First-principles data

Pt (Fm-3m)
functional: rSCAN
DOS within ~0.2 eV of EF: 1.758 states/eV per atom
mean carrier speed at the Fermi energy: 4.325 10⁵ m/s
polycrystalline shear modulus in the Voigt-Reuss-Hill approximation: 49.02 GPa
modulus of elasticity (Hill average): 138.8 GPa
elastic modulus C11: 327.1 GPa
elastic modulus C12: 245.2 GPa
observed: shear modulus 63 GPa, Young's modulus 172 GPa (fcc), C11 346.7 GPa (fcc, 298 K), C12 254 GPa (fcc)

CdHgZn2S4 (Cm), -2.4% biaxial strain in the (010) plane
functional: DFT-r2SCAN
calculated minimum vertical band gap: 1.355 eV

β-pyrochlore CsOs2O6, (001) in-plane biaxial strain of +3%
functional: DFT-PBE
volume per atom: 15.4 Å3/atom

Nb (Fm-3m)
functional: DFT-r2SCAN
volume per atom: 18.7 Å3/atom
observed: Nb (Im-3m): volume 18.07 Å³/atom (diffraction)

Cd2ZnS2Se (Imm2, #44), uniaxial [010] strain of -2.4%
functional: HSE06@PBE
calculated minimum vertical band gap: 2.061 eV

ZnIn2Te4 (I-4), +1% biaxial strain in the (001) plane, other dimensions held
functional: HSE06@PBE
calculated energy band gap: 1.64 eV
observed: unstrained ZnIn2Te4 (I-4): band gap 1.4 eV (roughly, a direct gap, at an unstated temperature, by optical absorption)

Au3AgIn (P3m1, #156), (0001) in-plane biaxial strain of +1%
functional: PET-OMat-S (machine-learned potential)
volume per atom: 21.2 Å3/atom

AlGa3P3As (Cm)
functional: optB88-vdW
E_form: -0.47 eV per atom